Computed values

At the MACE-MPA-0 (machine-learned potential) level, cubic perovskite TaSrO3 [Pm-3m] shows an average volume per atom of 13.4 Å³/atom.
According to DFT (PBEsol), GaAlIn2N4 [Pm] (superlattice period 1 + 1) has an average volume per atom of 13.0 Å³/atom.
According to PET-OMAD-S (machine-learned potential), InGaAl2N4 [Pm] (2 + 2 superlattice) has an average volume per atom of 11.9 Å³/atom.
According to DFT (PBEsol), Sn2Pb2TeSSe2 [P4/mmm] (superlattice period 2 + 2) has an average volume per atom of 28.0 Å³/atom.
At the DFT (PBEsol) level, In2PSb [R3m] shows an average volume per atom of 29.9 Å³/atom.
According to DFT (PBE), HfZrO4 [Cmmm] has an average volume per atom of 12.9 Å³/atom.
According to DFT-LDA, ZrCl4 [P2/c] has an average volume per atom of 24.8 Å³/atom. Experiment gives it a volume of 27.82 Å³/atom (diffraction).
At the LAK level, A15 Nb3Sn [Pm-3n] shows an average volume per atom of 19.8 Å³/atom. Experiment gives it a volume of 18.49 Å³/atom (diffraction).